DFT results

ZrTi2Nb2N5 (space group R3m, no. 160) by PBE -> E_f -1.43 eV atom⁻¹
BaErNi2O5 (space group P4/mmm, no. 123) by PBE+U -> E_f -2.34 eV atom⁻¹
NaTaN2 (space group R-3m, no. 166), at the lattice parameters of CuTaN2 by LDA+U -> calculated direct gap Eg,dir 1.918 eV
Sr2TiTaO6 (space group P4/mmm) by optB88-vdW -> E_f -3.51 eV atom⁻¹
hexagonal Ni2Si by PBEsol -> V/N 10.6 A^3/atom; vs measured: volume = 10.51 Å³/atom (diffraction)
Hf3Ti3C4 (space group P3m1), at 16 GPa by LDA -> average DOS within approximately ±0.2 eV of the Fermi level 0.404 states/eV per atom
GaAl2B2N5 (space group R3m) by PET-OMat-S (machine-learned potential) -> K0 223 GPa
In5GaPAs5 (space group P3m1, no. 156) by MACE-MPA-0 (machine-learned potential) (remark: without LO-TO splitting) -> maximum zone-center phonon frequency (no LO-TO splitting) 311 cm-1